First-principles data

formula  space group  system  theory  V/N [Å³/atom]  measured
Ti47VBeGe47 (titanium vanadium beryllium germanide)  Pm  -  DFT (r2SCAN)  16  -
Li3Ag9Te2 (lithium silver telluride)  P21/m  -  DFT (r2SCAN)  20  -
DyIn3O6 (dysprosium indium oxide)  I212121  -  DFT (r2SCAN)  14  -
ordered Ge0.125Si0.875C  P63mc  -  DFT (r2SCAN)  11  -
Cu6Cd5ZnAl6S18  Cm  no spin  r2SCANh  20  -
K2Mo2O7 (potassium molybdenum oxide)  Cmce  -  DFT (r2SCAN)  17  K2Mo2O7 (P-1): volume 15.79 Å³/atom (diffraction)
LaTaSiO6  P312  -  DFT (r2SCAN)  13  -
Cd3SnP2Se2  P-4m2  -  DFT (r2SCAN)  27  -
ReTcC (rhenium technetium carbide)  P63mc  -  DFT (r2SCAN)  11  -
RbIn3Mo12Te5S7  Pm  -  r2SCAN+rVV10  23  -
Mg7TiO9  I4/mcm  -  hybrid DFT (HSE06)  10  -
LaEuZnTaO6  Pc  -  DFT (r2SCAN)  13  -
La2CoZnB (lanthanum cobalt zinc boride)  P4/nmm  -  r2SCAN+rVV10  20  -
Ba2Ru2Cu4P5 (barium ruthenium copper phosphide)  P4/mmm  -  DFT (r2SCAN)  18  -
Ni6GaO8 (nickel gallium oxide)  Fm-3m  -  DFT (r2SCAN)  9  -
La2Au intermetallic  Pnma  -  DFT (PBEsol)  29  -
ordered Mg0.2Cd0.8S  I-4  -  r2SCAN+rVV10  24  -
ordered Sn0.75Ge0.25PO4  P21  -  DFT (r2SCAN)  13  -
LuYCl6 (lutetium yttrium chloride)  R-3  -  DFT (r2SCAN)  28  -
NdYGaAlO6  P-1  -  DFT (r2SCAN)  11  -
BaSc3Ru2Ge (barium scandium ruthenium germanide)  I4/mmm  -  DFT (r2SCAN)  22  -
Li3CuO3  P42/mnm  -  r2SCAN+rVV10  10  -
In2AlI5 (indium aluminum iodide)  C2/m  -  DFT (r2SCAN)  45  -
NiCuGe (nickel copper germanide)  P63/mmc  -  DFT (r2SCAN)  12  -
CuMn2AlO6  P1  -  r2SCAN+U  10  -
CuGaGe2P4  I-42m  -  HSE06+D3  19  -
GeAs2O7  P-1  -  r2SCAN+rVV10  13  -
Li2Ni2Ga2Si (lithium nickel gallium silicide)  R-3m  -  DFT (PBEsol)  12  -
ZnSn3O7 (zinc tin oxide)  P-1  -  DFT (r2SCAN)  12  -
RbInW2O8 (rubidium indium tungsten oxide)  C2/c  -  DFT (r2SCAN)  14  RbInW2O8 (P-3m1): volume 18.70 Å³/atom (diffraction)
TiNbC2 (titanium niobium carbide)  I41/amd  -  DFT (r2SCAN)  11  -
NaSr4SiS4  I-4  -  DFT (r2SCAN)  27  -